Simulation summary

Q: What does HSE06+D3(BJ) give for CBr₄ phase II (at a pressure of 6 GPa) (remark: without LO-TO splitting)?
A: The top zone-centre optical mode is 721 1/cm.

Task: estimate the PET-MAD-S 1.6 (machine-learned potential) result for Cu₂Ge₃Se₅ in R3̄m.
Answer: C11 109.0 GPa, C12 63.26 GPa, C13 53.14 GPa, C33 115.9 GPa and C44 8.76 GPa

Q: What does PBEsol give for ScGaAlN₃ in P3m1 (under +1.8% shear between [0001] and [112̄0])?
A: The strain energy per atom is 1.157 meV atom⁻¹ and the shear stress is 2.130 GPa.

As measured, LaCuO2 (R-3m) has a volume of 18.10 Å³/atom (diffraction).
Q: What does HSE06 give for LaCuO₂ in P6₃/mmc?
A: The cell volume per atom is 18.0 Å³/atom.

Task: estimate the vdW-DF2 result for MgLaYAl in P4̄3m.
Answer: D(E) averaged from about 0.4 eV below to about 0.4 eV above EF 0.844 states/eV per atom, Hill shear modulus 24.55 GPa, Young's modulus E in the Hill approximation 61.87 GPa, highest Γ-point phonon frequency of the simulation cell 221.7 1/cm, energy relative to the F4̄3m ordering 11.64 meV atom⁻¹ and Poisson's ratio (Voigt–Reuss–Hill average) 0.260

Q: What does SevenNet-0 (machine-learned potential) give for HfFe₂Ge in Fm3̄m?
A: The B0 is 180 GPa.

Task: estimate the PBEsol result for CrAg3Te4 in P-43m.
Answer: D(E) averaged from about 0.2 eV below to about 0.2 eV above EF 0.448 states/eV per atom, degree of spin polarisation around EF 58.11 % and maximum spin magnetic moment on a single atom 1.865 Bohr magnetons

Task: estimate the PBEsol result for MgHf₄TiNi₆ in Imm2 ((001) plane strained biaxially by -1%).
Answer: cell volume per atom 14.8 Å³/atom